Simulation summary

monoclinic AlB5N6 (space group Cm), at p = 16 GPa; LDA; a-axis lattice constant 13.62 Å; cell parameter along the b axis 2.577 Å; c lattice constant 4.240 Å; mass density 3.683 g/cm³; mean nearest-neighbour distance 1.548 Å; shortest N–neighbor distance in the first coordination shell 1.471 Å
β-GaN; GW (G0W0@PBE); calculated minimum direct band gap 2.749 eV; vs experiment: band gap 3.3 eV (zincblende, low temperature)
rhombohedral Ba2OTe (space group R-3m), (11-20) plane strained biaxially by +0.75%; PBE; energy difference ΔE with respect to the unstrained lattice 0.332 meV per atom; average in-plane stress (tensile positive) 0.230 GPa
Cu2ZnSnSe4 (space group I-42m), +0.75% biaxial strain in the (100) plane; PET-OMat-S+D3(BJ) (machine-learned potential); cell volume per atom 23.0 A^3/atom; vs experiment: unstrained Cu2ZnSnSe4 (I-42m): volume 22.93 Å³/atom (diffraction)